{"compound": "Hf2Mn4Si5", "space_group": "Ibam", "method": "DFT-r2SCAN", "bulk modulus K [GPa]": 129}
{"compound": "Co2MnGe", "space_group": "Fm-3m", "method": "DFT-r2SCAN", "bulk modulus K [GPa]": 213}
{"compound": "H6SiC2P2O6", "space_group": "#148", "method": "r2SCAN+rVV10", "bulk modulus K [GPa]": 23}
{"compound": "IrCoSi", "space_group": "#62", "method": "DFT-r2SCAN", "bulk modulus K [GPa]": 252}
{"compound": "strontium manganese trioxide", "space_group": "#62", "experiment": "SrMnO3 (4-layer polytype, P63/mmc): bulk modulus = 115.6 GPa (powder, synchrotron XRD in diamond anvil cell)", "method": "r2SCAN+rVV10", "bulk modulus K [GPa]": 91}
{"compound": "Al2AcLaO6", "space_group": "#225", "method": "DFT-r2SCAN", "bulk modulus K [GPa]": 207}
{"compound": "Sc2ZrS4", "space_group": "I4/mmm", "method": "DFT-r2SCAN", "bulk modulus K [GPa]": 97}
{"compound": "BaMg3CdTe5", "space_group": "P213", "method": "r2SCAN+rVV10", "bulk modulus K [GPa]": 30}
{"compound": "In5Nb2", "space_group": "#127", "method": "DFT-r2SCAN", "bulk modulus K [GPa]": 100}
{"compound": "CoLa4Ca2Ge5", "space_group": "#11", "method": "DFT-r2SCAN", "bulk modulus K [GPa]": 55}
{"compound": "VP2O7", "space_group": "#2", "method": "r2SCAN+U", "bulk modulus K [GPa]": 31}
{"compound": "ordered TiTa9Hg1.5Cd0.5", "space_group": "#99", "method": "DFT-r2SCAN", "bulk modulus K [GPa]": 159}